## CaGaNi2 (space group P6_3/mmc, No. 194), neutral Ni vacancy (VNi), 32-atom host supercell
DFT-HSE06 results
density of states within about 0.4 eV of the Fermi level: 0.422 states/eV per atom

## Ga2PSb (space group C2/m, No. 12), (010) slab, d_slab = 7.3 Å
DFT-HSE06 results
remark: doubtful
density of states within about 0.2 eV of the Fermi level: 0.306 states/eV per atom

## Ta3NbAu8 (space group Immm)
HSE12s results
calculated band gap: 0.0 eV

## Al4Si (space group I4/m, No. 87), (001) slab, d_slab = 14.1 Å
DFT-r2SCAN results
calculated band gap: 0.0 eV

## Y2PdAg (space group P4/mmm), neutral Y interstitial, 32-atom cell, from the pure elements
SevenNet-0 (machine-learned potential) results
formation energy: 2.7 eV

## PtNi3GeSi3 (space group R3), Sb substituting for Ge, 1 in 4
r2SCAN+SOC results
remark: doubtful: it includes the strain energy of another functional's geometry
substitution energy: -0.4 eV

## BaSbTl (space group P6_3mc, No. 186), (10-10) slab, d_slab = 12.6 Å
DFT-HSE06 results
electron affinity: 2.7 eV

## CoFe8Ni (space group P3m1, No. 156)
DFT-PBEsol results
density of states within about 0.4 eV of the Fermi level: 1.307 states/eV per atom
spin polarisation near the Fermi level: -1.66 %
largest spin moment on one atom: 1.384 μB

## OSr2Te (space group P4/nmm, No. 129)
DD-r2SCANH results
calculated widest gap near the Fermi level: 3.568 eV
calculated gap between filled and empty levels: 3.568 eV

## La6S2SeTe3 (space group C2/m, No. 12)
DFT-r2SCAN results
formation energy: -2.1 eV per atom

## AlGaPSb (space group Cm, No. 8)
MACE-MPA-0 (machine-learned potential) results
lowest optical phonon at the zone centre (negative if imaginary): 58.84 cm⁻¹

## Ga5AlAs4Sb2 (space group P3m1), Si substituting for Sb (next to 4 Ga), 1 in 8
r2SCAN+D3(BJ)-ATM+SOC results
remark: doubtful: it includes the strain energy of another functional's geometry
substitution energy: 0.4 eV

## A15 IrTi3, Li-for-Ti substitution (LiTi), 1 of 24 replaced
SevenNet-0 (machine-learned potential) results
substitution energy: 0.9 eV

## SSe2Zn3 (space group Cm, No. 8), neutral Se vacancy (VSe) (site 4 of 4), 36-atom host supercell
DFT-HSE06 results
calculated widest gap near the Fermi level: 2.589 eV
calculated gap between filled and empty levels: 2.589 eV

## AgF5Se (space group Cc, No. 9), Cl-for-F substitution (ClF) (site 5 of 5), 1 of 20 replaced
DFT-PBEsol results
calculated widest gap near the Fermi level: 2.454 eV
calculated gap between filled and empty levels: 2.454 eV

## BaCuSn (space group P4/nmm, No. 129), (100) slab, d_slab = 11.7 Å
DFT-r2SCAN results
remark: doubtful
density of states within about 0.2 eV of the Fermi level: 0.483 states/eV per atom

## CuLa3O6 (space group P2/m, No. 10)
DFT-PBEsol results
calculated band gap: 0.8 eV

## Hf2Nb2S5Te3 (space group Pm, No. 6), As-for-Te substitution (AsTe) (site 3 of 3), 1 of 6 replaced
rVV10 results
substitution energy: 0.4 eV

## MgAlInSnO6 (space group R3)
rSCAN results
calculated band gap: 3.3 eV

## Ge2Se8SiSn (space group P2, No. 3), Cl-for-Se substitution (ClSe) (next to 1 Si and 1 Sn), 1 of 16 replaced
DFT (LDA) results
net spin moment of the cell: 1 μB
largest spin moment on one atom: 0.381 μB

## Pb3O4 (space group P42/mbc), Ag substituting for Pb (6-fold site), 1 in 12
mTASK results
calculated widest gap near the Fermi level: 1.330 eV
calculated gap between filled and empty levels: 0.000 eV
observed: undoped Pb3O4 (P42/mbc): band gap 2.1 eV (powder, optical)

## CuAu-type IrNb, Ag-for-Ir substitution (AgIr), 1 of 16 replaced
DFT-PBEsol results
density of states within about 0.4 eV of the Fermi level: 0.781 states/eV per atom

## Ni10Sn3 (space group P6_3/m, No. 176)
DFT-PBEsol results
density of states within about 0.4 eV of the Fermi level: 1.178 states/eV per atom

## K2NiF4-type Ca2O4Si
RS-DDH results
calculated widest gap near the Fermi level: 7.216 eV
calculated gap between filled and empty levels: 7.216 eV